Calculated properties

r2SCAN run on kyanite (Al₂SiO₅), at a pressure of 1.5 GPa finished: volume per atom = 9.1 A^3/atom; vs expt.: Al2SiO5 (P-1) at ambient pressure: volume 9.17 Å³/atom (298 K, diffraction)
PET-OMAD-S (machine-learned potential) run on Pd₂SrGe₂ (space group I4/mmm, tetragonal) finished: volume per atom = 19.4 A^3/atom
SevenNet-0 (machine-learned potential) run on Sn₂AgCo₅ (space group Amm2, orthorhombic), at a pressure of 5 GPa finished: volume per atom = 13.8 A^3/atom
PBEsol run on GaSnCu₆ (space group Pmm2, orthorhombic) finished: volume per atom = 13.0 A^3/atom
r2SCAN run on AlAg₃ (space group Fm-3m, cubic) finished: volume per atom = 16.7 A^3/atom
PET-OMAD-S (machine-learned potential) run on Mo₄ZrHfN₆ (space group P312, trigonal), +1% biaxial strain parallel to (0001) finished: volume per atom = 10.6 A^3/atom
AM05 run on Ag₃Sb (space group P-6m2, hexagonal), +1% biaxial strain parallel to (0001) finished: volume per atom = 19.4 A^3/atom; vs expt.: unstrained Ag3Sb (Pmm2): volume 18.69 Å³/atom (diffraction)
PBE run on AgAuCa₂ (space group Fm-3m, cubic) finished: volume per atom = 24.9 A^3/atom